[PBE0@PBE] rhombohedral Mg2PBr [R3m, #160], (11-20) facet, thickness t = 8.5 Å: calculated Eg (direct) = 2.679 eV
[HSEsol] cubic SnOS [P213, #198], (001) facet, thickness t = 8.6 Å: calculated Eg (direct) = 1.582 eV
[HSE06@PBE] hexagonal BN [P-6m2, #187]: calculated Eg (direct) = 5.806 eV [experimental value: BN (hexagonal (layered), P63/mmc): smallest direct gap 6.42 eV (film, 300 K, photocurrent excitation spectroscopy)]
[HSE06@PBE] rhombohedral YBiSSe2 [R3m, #160], ultrathin sheet, layer count 2: calculated Eg (direct) = 1.336 eV
[HSE06@PBE] Ga3Al2P4As [Imm2], (100) surface, 5.9 Å film: calculated Eg (direct) = 1.398 eV
[HSE06@PBE] CdI2-type HfSe2, ultrathin sheet, number of layers: 1: calculated Eg (direct) = 2.421 eV [experimental value: bulk HfSe2 (1T, P-3m1): smallest direct gap 2.02 eV (reflectivity)]
[HSE06] trigonal Mg3P2 (magnesium phosphide) [P-3m1, #164], (10-11) facet, thickness t = 12.5 Å: calculated Eg (direct) = 2.153 eV [experimental value: bulk Mg3P2 (Ia-3): band gap 1.6 eV (approximate value)]
[PBEsol] tetragonal InAlN2 (indium aluminum nitride) [I-42d, #122], (110) facet, thickness t = 5.0 Å: calculated Eg (direct) = 0.784 eV [experimental value: Al0.5In0.5N (alloy, wurtzite, P63mc): optical gap 2.56 eV (film, sputtered on sapphire, degenerate n-type 10^20-10^21 cm-3, Burstein-Moss shifted)]
[PBEsol] tetragonal Li3Cl2I [I4/mmm, #139], (110) facet, thickness t = 13.7 Å: calculated Eg (direct) = 4.882 eV
[GLLB-SC] tetragonal MgZn2S2Se [I-4m2, #119], (100) facet, thickness t = 8.0 Å: calculated Eg (direct) = 4.052 eV
[HSEsol] trigonal SnO2 (tin oxide) [P3221, #154]: calculated Eg (direct) = 3.331 eV [experimental value: SnO2 (P42/mnm): band gap 3.5 eV (n-type electrode)]
[HSE06] rock-salt BaS [Fm-3m, #225], (110) facet, thickness t = 6.8 Å: calculated Eg (direct) = 2.003 eV [experimental value: bulk BaS (NaCl structure, Fm-3m): smallest direct gap 3.94 eV (2 K, at X)]
[PBE+D4] ZnO (zinc oxide), (10-10) facet, thickness t = 5.7 Å: calculated Eg (direct) = 1.304 eV [experimental value: bulk ZnO (P63mc): band gap 3.37 eV (300 K)]
[PBEsol] orthorhombic Pb3HgSeTe3 [Amm2, #38], (010) facet, thickness t = 6.1 Å: calculated Eg (direct) = 0.814 eV
[HSE06@PBE] hexagonal InS (indium sulfide) [P63/mmc, #194], ultrathin sheet, layer count 4: calculated Eg (direct) = 1.770 eV [experimental value: bulk InS (Pnnm): smallest direct gap 2.44 eV (single crystal, 300 K, optical measurements)]
[GLLB-SC] rhombohedral Pb2SSe [R-3m, #166], (11-20) facet, thickness t = 8.5 Å: calculated Eg (direct) = 2.488 eV [experimental value: bulk PbS0.5Se0.5 (alloy, Fm-3m): band gap 0.33 eV (300 K)]
[HSEsol] Sc2BiO4Br, (101)-oriented slab, ~7 Å thick, indexed on the ordered crystal's axes, outermost O replaced by S: calculated Eg (direct) = 4.162 eV
[LDA] orthorhombic SnO (tin oxide) [Pmn21, #31], ultrathin sheet, number of layers: 1: calculated Eg (direct) = 2.891 eV [experimental value: bulk SnO (P4/nmm): smallest direct gap 2.27 eV]
[r²SCAN] Lu4S5O [C2], (100) surface, 14.7 Å film: calculated Eg (direct) = 2.973 eV
[PBEsol+D3(BJ)] NaI, (110) film, about 11 Å thick, with Li for the outermost Na: calculated Eg (direct) = 3.245 eV
[AM05] NaCl-type CaS, (110) facet, thickness t = 10.0 Å (remark: doubtful): calculated Eg (direct) = 1.404 eV [experimental value: bulk CaS (Fm-3m): smallest direct gap 5.34 eV]
[PBE0@PBE] GaAs (gallium arsenide), (110) facet, thickness t = 4.1 Å: calculated Eg (direct) = 3.099 eV [experimental value: bulk GaAs (zincblende, F-43m): band gap 1.42 eV (300 K, spectroscopic ellipsometry)]
[HSE06+D3(BJ)] rhombohedral Al2NP [R3m, #160], (11-20) facet, thickness t = 10.3 Å: calculated Eg (direct) = 1.622 eV
[r²SCAN] rhombohedral TaSiC2 [R3m, #160], (11-20) facet, thickness t = 6.4 Å: calculated Eg (direct) = 0.528 eV